Nb4CP3 (Pmmm) / GGA-PBEsol / volume: 14.7 Å3/atom
ordered InAs0.75Sb0.25 (Amm2), -3% biaxial strain in the (001) plane / GGA-PBEsol / volume: 29.0 Å3/atom
AsIn3P2 (P3m1) / GGA-PBE / volume: 27.7 Å3/atom
lanthanum yttrium indium oxide (LaYIn2O6) (P3m1) / GGA-PBEsol / volume: 13.3 Å3/atom
YScAlN3 (P3m1) / GGA-PBEsol / volume: 11.2 Å3/atom
Ga3AlN4 (Cm), -2% biaxial strain in the (010) plane / GFN1-xTB (tight binding) / volume: 12.5 Å3/atom
CN3V4 (Pm-3m), -2.4% uniaxial strain along [001] / r²SCAN / volume: 8.6 Å3/atom
ZnO (zinc oxide) / RPBE+D3 / volume: 12.5 Å3/atom [experiment: volume 11.80 Å³/atom (diffraction)]
indium gallium aluminum phosphide (In4GaAlP6) (Cm) / LDA / volume: 23.3 Å3/atom
palladium gold germanide (PdAuGe2) (Pmn2_1) / GGA-PBEsol / volume: 17.3 Å3/atom
HfN4NbTiW (P2/m) / GGA-PBE / volume: 10.7 Å3/atom
Pt5Se4 (P21/c), -1.5% biaxial strain in the (001) plane / GFN1-xTB (tight binding) / volume: 19.3 Å3/atom [experiment: unstrained Pt5Se4 (P21/c): volume 18.35 Å³/atom (diffraction)]